{"formula": "alpha-La2WO6", "case": "biaxial ε∥ = -0.75%, (001) plane", "xc": "r2SCAN meta-GGA", "cell volume per atom [Å3/atom]": 15.0, "expt.": "unstrained La2WO6 (Pmn21): volume 15.04 Å³/atom (298 K, diffraction)"}
{"formula": "Mg2IrRhZn4", "sg": "Amm2", "xc": "r2SCAN meta-GGA", "ρ_calc [g/cm3]": 7.764, "average nearest-neighbour interatomic distance [Å]": 2.552, "a-axis lattice constant [Å]": 7.019, "b-axis lattice constant [Å]": 3.993, "c [Å]": 9.238, "mean radius of the first coordination shell around the magnesium site [Å]": 3.078}
{"formula": "Li2CdSiS3Te", "sg": "Cm", "xc": "PET-MAD-S 1.6 (machine-learned potential)", "cell volume per atom [Å3/atom]": 22.7}
{"formula": "Bi2Ge3O9", "sg": "P6_3/m", "case": "biaxial ε∥ = +1.5%, (0001) plane", "xc": "r2SCAN meta-GGA", "calculated energy gap [eV]": 3.66}
{"formula": "Pr3Sn", "sg": "Pm-3m", "xc": "SevenNet-0 (machine-learned potential)", "cell volume per atom [Å3/atom]": 31.4}
{"formula": "NbPdTe4", "sg": "Cm", "xc": "optB88-vdW", "D(E) averaged from about 0.2 eV below to about 0.2 eV above EF [states/eV per atom]": 0.589}
{"formula": "MgZn3SeTe3", "sg": "P3m1", "case": "in the MgCd3SeTe3 lattice", "xc": "DFT (PBEsol)", "compression modulus [GPa]": 22}
{"formula": "TaNiGa", "sg": "P-62m", "case": "biaxial ε∥ = +2%, (0001) plane", "xc": "PET-OMat-S (machine-learned potential)", "elastic strain energy [meV per atom]": 3.524, "mean in-plane stress (negative in compression) [GPa]": 1.653}
{"formula": "As2S3", "sg": "P2_1/m", "xc": "HSE06+D3(BJ)", "calculated smallest direct gap [eV]": 1.270, "directionally averaged hole effective mass (harmonic mean) [m₀]": 0.405, "optical transition energy (median) [eV]": 3.047, "expt.": "As2S3 (phase not stated): smallest direct gap 2.8 eV (single crystal, absorption)"}
{"formula": "Rb2PdPtO4", "sg": "Amm2", "xc": "DFT-LDA", "cell volume per atom [Å3/atom]": 19.6}
{"formula": "CoPd2", "sg": "Immm", "case": "biaxial ε∥ = +2.25%, (001) plane", "xc": "r2SCAN meta-GGA", "D(E) averaged from about 0.2 eV below to about 0.2 eV above EF [states/eV per atom]": 0.612, "average vF [10⁵ m/s]": 4.938, "spin polarization near the Fermi level [%]": -59.16, "largest atomic spin magnetic moment [μ_B]": 2.270, "elastic strain energy [meV per atom]": 11.59, "mean in-plane stress (negative in compression) [GPa]": 5.870}
{"formula": "Mg3Zn3Se5Te", "sg": "P3m1", "case": "in the Cd3Zn3Se5Te lattice", "xc": "DFT (PBEsol)", "optical transition energy (median) [eV]": 5.116}
{"formula": "Tl2Ag2SeS", "sg": "Ima2", "xc": "HSE06 hybrid DFT", "remark": "doubtful: it includes the strain energy of another functional's geometry", "total energy with respect to the P4mm-ordered phase [meV per atom]": -0.542}
{"formula": "Zn4S2SeTe", "sg": "Aem2", "xc": "mBJ", "calculated energy gap [eV]": 2.25}
{"formula": "Sn2Si4GeC", "sg": "Pm", "case": "[001], [010] shear strain component = +1.12%", "xc": "PET-OMat-S (machine-learned potential)", "elastic strain energy [meV per atom]": 0.304, "shear stress component [GPa]": 0.436}
{"formula": "Al3NiRu", "sg": "P3m1", "xc": "PBEsol+DMFT", "largest long-lived d-shell local moment in the paramagnetic state [μ_B]": 0.111, "largest instantaneous d-electron local moment [μ_B]": 1.368, "quasiparticle mass enhancement factor m*/mb": 1.130}